DFT results

zinc metasilicate (ZnSiO<sub>3</sub>) (space group P-1, triclinic) was studied in DFT-r2SCAN, where its computed band gap equals 3.77 eV.

Within MACE-MPA-0 (machine-learned potential), ordered CsCuTe<sub>0.75</sub>Se<sub>0.25</sub> (space group Cm, monoclinic) is found to have a formation energy of -0.64 eV per atom.

ZrSi5N8 (space group R-3m) was studied in PET-MAD-S 1.6+D3(BJ) (machine-learned potential), where its volume equals 9.1 Å³ per atom.

K<sub>2</sub>H<sub>2</sub>Se (space group C2/c, monoclinic) was studied in PBEsol+SOC, where its formation energy equals -0.66 eV per atom.

BeCd<sub>3</sub>HgTe<sub>5</sub> (space group P1, triclinic) was studied in PET-OMat-S (machine-learned potential), where its volume equals 33.1 Å³ per atom.

Within rVV10, PtAgC<sub>4</sub>N<sub>4</sub> (space group Cmcm, orthorhombic) is found to have a formation energy of 0.40 eV per atom.

LaGeAl<sub>3</sub> (space group I4mm, tetragonal) was studied in r2SCAN+SOC, where its density of states within about 0.2 eV of the Fermi level equals 0.326 states/eV per atom.

Within DFT-HSE06, RbAlPH (space group P63mc) (remark: without LO-TO splitting) is found to have a highest zone-center phonon of 1703 cm⁻¹.

NbRu<sub>2</sub>In (space group Fm-3m, cubic) (cell parameters taken from HfRu<sub>2</sub>In) was studied in DFT (LDA), where its density of states within about 0.2 eV of the Fermi level equals 0.114 states/eV per atom.

Within DFT (LDA), KLiS (space group P4/nmm, tetragonal) (cell parameters taken from RbLiS) is found to have an electron effective mass of 0.33 electron masses.

PdRuF<sub>6</sub> (space group R-3, rhombohedral) (-0.5% equibiaxial strain in (0001)) was studied in DFT-PBEsol, where its energy relative to the unstrained cell equals 0.069 meV/atom and its mean in-plane stress, positive in tension equals -0.217 GPa.

Within mBJ, CuInSiSe<sub>4</sub> (space group I-4, tetragonal) is found to have an electron effective mass of 0.25 electron masses.

Within PET-MAD-S 1.6 (machine-learned potential), wurtzite indium nitride ([11-20] axis strained by -2.4%, remaining dimensions unchanged) is found to have a lowest optical phonon at the zone centre (negative if imaginary) of 82.70 cm⁻¹.

BaSrBeAs<sub>2</sub> (space group Cmc2<sub>1</sub>, orthorhombic) was studied in DFT-PBEsol, where its formation energy equals -0.88 eV per atom.

Ta<sub>3</sub>Au (space group Cmmm, orthorhombic) was studied in LAK, where its volume equals 18.6 Å³ per atom. Experimentally, Ta3Au (Pm-3n) has a volume of 17.78 Å³/atom (diffraction).

Within DFT-r2SCAN, CdYAl (space group P6<sub>3</sub>/mmc, hexagonal) is found to have a density of 5.524 g/cm³, a mean distance to the nearest neighbour of 2.882 Å, a lattice constant a of 4.672 Å, a lattice constant c of 7.260 Å and a mean distance from the Cd site to its 3 nearest neighbours of 2.698 Å.